ordered Ge0.5Si2.5N4 (Pm, No. 6), strained +1.12% in shear between [001] and [010] by PBEsol → conduction-band effective mass 0.50 m0
Ti2Ir3Pt3B2 (P4mm) by PBE → enthalpy of formation -0.43 eV per atom
ordered Sn0.5Ge0.1Si0.4 (Imm2, No. 44) by LDA → bulk modulus B 63 GPa
CdMnSe2 (R-3m, No. 166), -1.5% [0001] uniaxial strain by PBE → density of states N(E) averaged over approximately EF ± 0.4 eV 0.139 states/eV per atom, highest spin moment of any atom 4.255 μ_B, total energy per atom referenced to zero strain 1.122 meV atom⁻¹, stress along the uniaxial loading direction (positive for tension) -1.094 GPa
AlAs (aluminium arsenide), ε_biax = -4.5% in the (110) plane by GW (G0W0@LDA) → calculated minimum direct band gap 2.433 eV; vs measured: unstrained AlAs (zincblende, F-43m): smallest direct gap = 2.95 eV (300 K)
WMo3Se4Te4 (P3m1) by rVV10 → average volume per atom 23.8 A^3/atom
VPbAs2Cl2 (P2/m, No. 10), at 0.5 GPa by rVV10 → density of states N(E) averaged over approximately EF ± 0.2 eV 0.580 states/eV per atom, spin polarization near the Fermi level 42.65 %, highest spin moment of any atom 0.887 μ_B
LiCuVO4 (Imma) by LDA (remark: doubtful: the cell isn't fully relaxed) → average volume per atom 9.5 A^3/atom; vs measured: volume = 10.26 Å³/atom (diffraction)
Sn2GeSiO8 (Imm2, No. 44), ε_biax = -3.6% in the (001) plane by PBE → average volume per atom 10.3 A^3/atom
Ba2LaAg5S6 (C2/m, No. 12), ε_biax = +1.2% in the (001) plane by CHGNet 0.3.0 (machine-learned potential) → total energy per atom referenced to zero strain 1.143 meV atom⁻¹, average in-plane stress (tensile positive) 0.582 GPa
ordered Cd0.5Hg0.5Cl2 (C2/m, No. 12) by BLYP+D3 → average volume per atom 25.0 A^3/atom
CuAu-ordered GaAs0.5Sb0.5 by PBEsol → bulk modulus B 59 GPa